Simulation summary

formula	space group	system	functional	remark	highest optical phonon frequency at Γ [cm⁻¹]	measured
ordered MgS<sub>0.5</sub>Se<sub>0.25</sub>Te<sub>0.25</sub>	P3m1	-	MACE-MPA-0 (machine-learned potential)	without LO-TO splitting	364	-
hexagonal-diamond Ge	P63/mmc	at 4.5 GPa	r2SCAN	without LO-TO splitting	316	Ge (4-layer polytype, P63/mmc) at ambient pressure: highest zone-centre phonon = 299 cm⁻¹ (powder, Raman)
SiGe	P-6m2	-	Tersoff (force field)	without LO-TO splitting	502	Si0.5Ge0.5 (diamond-type random alloy, Fd-3m): highest zone-centre phonon = 490 cm⁻¹ (film, 300 K, Raman scattering)
Hf2CN	P4/mmm	-2.4% biaxial strain in the (001) plane, other dimensions held	PET-MAD-S 1.6 (machine-learned potential)	without LO-TO splitting	568	-
ScBiAl<sub>2</sub>O<sub>6</sub>	R3	-	MACE-MPA-0 (machine-learned potential)	without LO-TO splitting	705	-
alpha-rhombohedral boron	-	-1.6% biaxial strain in the (10-10) plane	PBEsol	without LO-TO splitting	1230	-
WMo<sub>2</sub>	P-3m1	+2.4% uniaxial strain along [0001]	PBEsol	without LO-TO splitting	242	-
ordered Mg<sub>0.5</sub>Zn<sub>0.5</sub>O	P-6m2	-1.5% biaxial strain in the (10-10) plane, other dimensions held	PBEsol	without LO-TO splitting	532	-